TiRh2Be [Fm-3m]
functional: r²SCAN
calculated VBM–CBM gap: 0.00 eV

YScBrCl2 [C2/m]
functional: r2SCAN+rVV10
E_form: -1.99 eV per atom

BiBr3 [P21/c]
functional: r2SCAN+D4
E_form: -0.80 eV per atom
experimental value: formation enthalpy = -0.7154 eV/atom (298 K)

NaCl-type BiLa
functional: PBEsol
net spin moment: 0.00 Bohr magnetons per atom

Rh2CaP2 [I4/mmm]
functional: r²SCAN
solar-weighted absorptance of a planar surface: 48 %
LSPR quality factor −ε′/ε″ (λ = 532 nm): 0.00
optical reflectance for 532 nm light: 47 %
visible light transmittance of a film 10 nm thick: 32 %

PtCaSr [Pnma], wavelength: 633, thickness: 10
functional: PBEsol
b*: 28
chroma in the L*a*b* color space: 28
solar-weighted absorptance of a planar surface: 44 %
visible light transmittance of a film 10 nm thick: 44 %
bandwidth of hyperbolic dispersion: 0.00 eV
polarised reflectance contrast ΔR at 633 nm: 5 points

Zr2Hf [P6/mmm]
functional: PBEsol
PBEsol temperature derivative of pressure at constant volume and 300 K: 2.32 MPa/K

BiYSb2O8 [C2]
functional: r²SCAN
dh: 2.0 pC/N
lowest eigenvalue of the piezoelectric strain tensor d_3jk (field along polar axis 3): -1.4 pC/N
maximum shear-mode piezoelectric charge coefficient: 9.3 pC/N
maximum thickness-shear mode (TSM) coupling k²: 2.9 %

MgSr3Ge2O8 [C2/c], start: r²SCAN
functional: G0W0 from r2SCAN
lowest direct r2SCAN+G0W0 bandgap: 6.72 eV
Eg,dir − Eg (G0W0 on r2SCAN): 0.00 eV

Li6Zr4S11 [C2/m]
functional: r²SCAN
calculated VBM–CBM gap: 1.42 eV

Ir4RhFe [P4/mmm]
functional: r2SCAN, from the Fermi surface
⟨ωp⟩: 5.77 eV

Li5Mn2O2F5 [I4/mmm]
functional: harmonic phonons (r2SCAN+U, with PBEsol+U's Born charges)
softest zone-centre optic mode frequency (r²SCAN+U, negative when imaginary): 85 1/cm
max. phonon frequency at q = 0 (r2SCAN+U, without NAC): 650 1/cm
lowest phonon frequency at cell-doubling wave vectors (r2SCAN+U, negative if imaginary): 41 1/cm
largest imaginary phonon frequency (r2SCAN+U, reported as negative, 0 if none): 0 1/cm
phonon ω_max (r2SCAN+U): 700 1/cm
average vibrational frequency from r2SCAN with a Hubbard U correction: 289 1/cm

SnLaKSe4 [P21]
functional: r²SCAN
mean atomic volume: 32.4 A^3/atom

CrHfB4 [Cmmm]
functional: PBE
mean atomic volume: 8.9 A^3/atom

Hf2N2Te [P-3m1]
functional: HSE06
calculated VBM–CBM gap: 0.00 eV

CaMg2Ag2Ge3 [P-4m2]
functional: r²SCAN
E_form: -0.30 eV per atom

SnCaLi2S4 [I-42m]
functional: r²SCAN
net spin moment: 0.00 Bohr magnetons per atom

Li2CsAs [Pmmn]
functional: r2SCAN+rVV10
calculated VBM–CBM gap: 1.15 eV

Li2AuBi [Fm-3m]
functional: r²SCAN
net spin moment: 0.00 Bohr magnetons per atom

CaBaAs2O7 [P21/c]
functional: HSE06
calculated VBM–CBM gap: 5.82 eV

WTeO6 [P312]
functional: r²SCAN
E_form: -1.55 eV per atom

NiLi2Ge3 [P63/mmc]
functional: r2SCAN, for the best-conducting or the mean polarisation
remark: above a zero of ε1 at 0.56 eV that is too damped to count
first plasmon energy Ep (best-conducting or mean polarisation): 16.12 eV

Tl2CsF3 [I4/mmm]
functional: r²SCAN
net spin moment: 0.00 Bohr magnetons per atom

Zr2N2IBr [Ama2]
functional: r2SCAN+rVV10
mean atomic volume: 23.9 A^3/atom

K2NiF4-type MnSr2O4
functional: r2SCAN+U
maximum magnetic moment on an individual atom: 2.55 Bohr magnetons
saturation magnetic polarisation Js: 0.00 T
energy change from FM to the most stable non-FM ordering: -57 meV per magnetic atom
experimental value: ordered moment = 2.42 μB (K2NiF4 type, for Mn, along c, neutron diffraction)

AuCuCs2S4 [Amm2]
functional: r²SCAN
mean atomic volume: 36.9 A^3/atom

AlNaI4 [I-4]
functional: r2SCAN+rVV10
mean atomic volume: 43.5 A^3/atom
experimental value: AlNaI4 (Pnma): volume = 41.29 Å³/atom (diffraction)

NaCsSiF6 [F-43m], temperature: 300
functional: PET-MAD, anharmonic (SCPH), static frequency at 300 K, on a structure that the potential relaxed and DFT didn't
static-limit frequency of the softest q = 0 optical phonon at room temperature from SCPH with a machine-learned force field: 112 1/cm

TiCuRbTe3 [Pnna], gap: HSE06, wavelength: 589, thickness: 50
functional: r2SCAN with independent particles and HSE06's gap, where absorption reaches 1 per μm
remark: by direct transitions alone, 0.19 eV above the indirect gap
E(α = 1 μm⁻¹): 1.56 eV

Hf2NS [P63/mmc]
functional: PBEsol
net spin moment: 0.00 Bohr magnetons per atom

AlLuF6 [C2/m]
functional: r²SCAN
calculated density: 4.49 g/cm³
energy above the convex hull of competing phases: 29 meV/atom
atomisation energy per atom: 5.75 eV per atom

Ga2Ca2I [P63/mmc]
functional: r²SCAN
net spin moment: 0.00 Bohr magnetons per atom